Calculated properties

## In$_{2}$B$_{2}$PAs$_{3}$ in No. 8, biaxial ε$_{∥}$ = +1.5%, (010) plane
HSE06 hybrid DFT results
theoretical smallest direct gap: 0.441 eV

## InGa$_{2}$TeSe$_{2}$ in No. 156
evGW@r²SCAN results
theoretical smallest direct gap: 1.240 eV

## HfSi$_{5}$N$_{8}$ in No. 82, biaxial ε$_{∥}$ = +1%, (001) plane
GW (G₀W₀@HSE06) results
theoretical smallest direct gap: 5.271 eV

## calcium metagermanate wollastonite
HSE12s results
theoretical smallest direct gap: 5.843 eV

## potassium cyanide (KCN) in No. 9, at 1 GPa
DD-PBE0 results
theoretical smallest direct gap: 9.846 eV
median energy of the optical transitions: 15.25 eV

## Cd2HgZnS4 in Pm, -3% biaxial strain in the (001) plane
DFT (PBEsol) results
theoretical smallest direct gap: 0.691 eV

## AgZnSbO$_{4}$ in No. 82
HSE06 hybrid DFT results
theoretical smallest direct gap: 2.368 eV

## Ag$_{2}$ZnSiO$_{4}$ in No. 7
DD-PBE0 results
theoretical smallest direct gap: 2.651 eV

## barium strontium scandium oxide (BaSrSc$_{4}$O$_{8}$) in No. 216
evGW0@r²SCAN results
theoretical smallest direct gap: 6.130 eV

## C$_{5}$FeS$_{5}$ in No. 15
HSE06 hybrid DFT results
theoretical smallest direct gap: 2.897 eV
hole mass (harmonic mean over directions): 1.982 m_e

## trilithium vanadate (Li$_{3}$VO$_{4}$) in No. 217
HSE06 hybrid DFT results
theoretical smallest direct gap: 4.168 eV
shear modulus (Hill average): 69.08 GPa
Young's modulus (Hill average): 166.6 GPa
elastic constant C11: 146.7 GPa
elastic constant C12: 68.30 GPa
elastic constant C44: 101.0 GPa
experiment: Li3VO4 (Pmn21): optical gap 3.87 eV (single crystal, UV-visible transmission edge)

## C$_{10}$H$_{8}$N$_{6}$ in No. 4
HSE06+D3 results
theoretical smallest direct gap: 4.971 eV

## CO2 in Pa-3, at 8 GPa
HSE06+D3 results
theoretical smallest direct gap: 9.206 eV

## B$_{2}$Al$_{4}$Sb$_{3}$As$_{3}$ in No. 156
r2SCAN meta-GGA results
theoretical smallest direct gap: 0.245 eV

## Ge$_{2}$TeS$_{3}$ in No. 5, uniaxial strain ∥ [010]: +1%, transverse dimensions constant
HSE06 hybrid DFT results
theoretical smallest direct gap: 2.805 eV
median energy of the optical transitions: 6.155 eV

## indium beta-alumina (InAl$_{11}$O$_{17}$), (10$\bar{1}$0) plane strained biaxially by +2%, remaining dimensions unchanged
DD-PBE0 results
theoretical smallest direct gap: 6.091 eV